Simulation summary

Experiment gives Al (Fm-3m) a bulk modulus of 70 GPa (typical value). We ran LAK on Al (Fm-3m) and found that its bulk modulus is 96 GPa. We ran PBEsol on CHf3N4Zr2 (R3m) ((10-10) plane strained biaxially by +2%, remaining dimensions unchanged) and found that its mean distance to the nearest neighbour is 2.271 Å, its shortest distance from Hf to its first shell of neighbours is 2.240 Å and its longest distance from Hf to its first shell of neighbours is 2.346 Å. We ran HSE06@PBE on O6Si2Sn (C2) and found that its computed smallest direct gap is 5.498 eV. When AlNbO8Zr2 (I-4) (uniaxial [001] strain of -2%) is calculated with PBEsol (remark: doubtful), the hole mass (harmonic mean over directions) is 1.598 m_e. We ran PBEsol on AlAsFeMn (P21) (uniaxial [100] strain of -1%) and found that its magnetic moment is 0.77 μB/atom. When GeO12SiSn2Zn4 (R3) is calculated with PBE, the hole mass (harmonic mean over directions) is 2.638 m_e. We ran PBE+U on FeSnAs2O8 (C2/m) and found that its magnetic moment is 0.33 μB/atom. When MoS2Se2Sn (P-6m2) ((0001) plane strained biaxially by +3%, remaining dimensions unchanged) is calculated with rev-vdW-DF2, the mean distance to the nearest neighbour is 2.615 Å, the shortest distance from Sn to its first shell of neighbours is 2.625 Å and the longest distance from Sn to its first shell of neighbours is 2.625 Å. When Hf2O8VW (Cmmm) is calculated with LDA, the magnetic moment is 0.24 μB/atom. When Ga2In3N6Sc (C2) is calculated with rSCAN, the computed band gap is 1.35 eV. When O5SbTa (Pm) is calculated with PBE, the hole mass (harmonic mean over directions) is 2.100 m_e. Experimentally, C (diamond, Fd-3m) has a Poisson's ratio of 0.07 (indenter), a hardness of 8000 kgf/mm², a longitudinal speed of sound of 18000 m/s and a transverse speed of sound of 12.3 km/s (derived from measured elastic constants). We ran PBEsol on 4H diamond (C) and found that its elastic constant C33 is 1279 GPa, its elastic constant C44 is 479.4 GPa, its Poisson's ratio (Hill average) is 0.078, its Vickers hardness (empirical estimate) is 80.04 GPa, its longitudinal speed of sound in a polycrystal is 18.08 km/s and its transverse speed of sound in a polycrystal is 12.23 km/s. In the lab, BCuS2 (I-42d) shows a band gap of 3.61 eV (powder, UV-Vis diffuse reflectance). When chalcopyrite BCuS2 is calculated with PBEsol, the computed band gap is 1.62 eV. When ferroelectric LiNbO3 (R3c) is calculated with PBEsol (remark: doubtful), the electron effective mass is 1.47 m_e. When NbO8TaY2 (P2) (uniaxial [010] strain of -1.5%) is calculated with PBE, the electron effective mass is 3.81 m_e. We ran HSEsol on IrSi (P213) and found that its computed band gap is 0.00 eV.